Computed values

| Compound | Space group | System | Theory | Remark | Result | measured |
|---|---|---|---|---|---|---|
| fcc Ca | - | - | GGA-PBE | - | density of states within about 0.4 eV of the Fermi level 1.174 states/eV per atom | - |
| PtPdCo2 | Pmmm | (110) surface, 8.7 Å film | GGA-PBE | - | calculated band gap 0.0 eV | - |
| Ga3AlP3As(010) surface | Cm, no. 8 | thickness t = 3.9 Å | DFT-LDA | - | ionization energy 5.8 eV | - |
| Al3InGaP3As2 | Pm, no. 6 | - | GGA-PBEsol | - | formation energy -0.4 eV/atom | - |
| CuNbO3 | R-3c | - | GGA-PBEsol | - | volume 11 Å³/atom | CuNbO3 (C2/m): volume 13.54 Å³/atom (diffraction) |
| GeSb | P63/mmc, no. 194 | - | r²SCAN | - | density of states within about 0.4 eV of the Fermi level 0.439 states/eV per atom | - |
| Al2B2PN3 | Pm | - | GGA-PBEsol | - | calculated band gap 0.0 eV | - |
| NiAs2(111) surface | Fm-3m, no. 225 | thickness t = 10.2 Å | DFT-LDA | - | calculated band gap 0.0 eV | bulk NiAs2 (β, rammelsbergite, marcasite type, Pnnm): band gap 0.05 eV (ceramic, approximate thermal gap from 400-500 K data, sintered sample, resistivity versus temperature) |
| AlBP2 | R3m, no. 160 | point defect Si_B, 1 out of 7 | GGA-PBEsol | - | lattice constant a 3.537 Å; lattice constant c 18.02 Å; mean distance from the doped site to its 4 nearest neighbours 2.311 Å; change in volume per atom 2.520 % | - |
| B20 CoSi | P213 | (001) surface, 11.0 Å film | WC | - | work function 4.4 eV | CoSi (P213): work function 4.87 eV (polycrystal) |
| CoAl2O4 | Fd-3m | neutral Al-on-Co antisite, 28-atom cell, from the pure elements | r²SCAN | doubtful: it includes the strain energy of another functional's geometry | formation energy -2.5 eV | - |
| GeSnSi2O8 | Immm, no. 71 | - | MACE-MPA-0 (machine-learned potential) | - | formation energy -2.2 eV/atom | - |
| Al2Si2O7(001) surface | C2/c, no. 15 | thickness t = 13.2 Å | rigid-ion Morse (force field) | - | surface energy 2.4 J/m2 | - |
| SiSn(100) surface | Imm2, no. 44 | H-terminated 4.2 Å slab | revPBE+D3(BJ) | - | calculated smallest direct gap 1.948 eV | - |
| Pd2Si | P-62m | - | PET-OMat-S (machine-learned potential) | - | formation energy -0.7 eV/atom | formation enthalpy -240 kJ/mol (298 K) |
| MgAgSb | F-43m, no. 216 | point defect Si_Sb, 1 out of 8 | DFT-LDA | - | density of states within about 0.4 eV of the Fermi level 0.155 states/eV per atom | - |
| In4AlP2As3 | R3m, no. 160 | - | PET-OMat-S (machine-learned potential) | - | elastic constant C44 25.81 GPa; Poisson's ratio (Hill average) 0.272; Vickers hardness (empirical estimate) 4.410 GPa; longitudinal speed of sound in a polycrystal 4.436 km/s; transverse speed of sound in a polycrystal 2.482 km/s; elastic Debye temperature 273.9 K | - |
| LaLu2YO6 | Pm | - | r²SCAN | doubtful: it includes the strain energy of another functional's geometry | energy of mixing from La3YO6 and Lu3YO6 in the Pm structure 27.00 meV/atom | - |
| GaAlSb2 | Cm, no. 8 | - | r²SCAN | doubtful: the cells may differ in a second way, such as a distortion that only some of them made, so their differences needn't come from the stated change | volume 23 Å³/atom | - |
| antipolar orthorhombic HfO2(001) surface | - | thickness t = 5.0 Å | GGA-PBEsol | - | ionization energy 7.4 eV | - |
| Ti2NbN3 | C2/m, no. 12 | - | GGA-PBE | - | volume 10 Å³/atom | - |
| Cu2GaAlO4 | P-3m1 | Sn substituting for Al, under -1.2% of biaxial strain in the (0001) plane, 1 in 4 | GGA-PBEsol | - | substitution energy 6.5 eV | - |
| 1T-PtS2 | - | - | DFT-LDA | doubtful: the gap is so narrow that the bands may be crossed or inverted | calculated smallest direct gap 0.569 eV | - |
| orthorhombic LaScO3(001) surface | Pnma, no. 62 | thickness t = 8.5 Å | GGA-PBEsol | - | ionization energy 5.7 eV | - |
| SnSSe | P2/m, no. 10 | sheet, layer number N = 1 | PBE0 | - | electron affinity 4.8 eV | - |
| MgGeP2(110) surface | I-42d, no. 122 | thickness t = 8.2 Å | GGA-PBEsol | - | calculated band gap 1.0 eV | bulk MgGeP2 (sphalerite, F-43m): band gap 2.0 eV |
| InTe | C2/m, no. 12 | - | PET-MAD-S 1.6+D3(BJ) (machine-learned potential) | doubtful: it relaxed to a cell whose proportions differ from the given one's by over 8% | formation energy -0.4 eV/atom | InTe (I4/mcm): formation enthalpy -17.2 kcal/mol (298 K) |
| HfZrH4(010) surface | C2/m, no. 12 | thickness t = 5.3 Å | GGA-PBEsol | - | surface energy 2.2 J/m2 | - |
| AlBN2 | Cm, no. 8 | - | r²SCAN | - | shortest distance between two atoms 1.486 Å | - |
| HfCr2 | P63/mmc, no. 194 | - | MACE-MPA-0 (machine-learned potential) | - | volume 15 Å³/atom | - |
| RuCoAl2 | Fm-3m, no. 225 | point defect Cu_Ru, 1 out of 8 | WC | - | density of states within about 0.4 eV of the Fermi level 0.420 states/eV per atom | - |
| SnO | Pmn21 | sheet, 3 layers | rev-vdW-DF2 | - | ionization energy 5.2 eV | SnO (P4/nmm): ionisation energy 4.65 eV (film, p-type, measured in air, photoelectron spectroscopy in air) |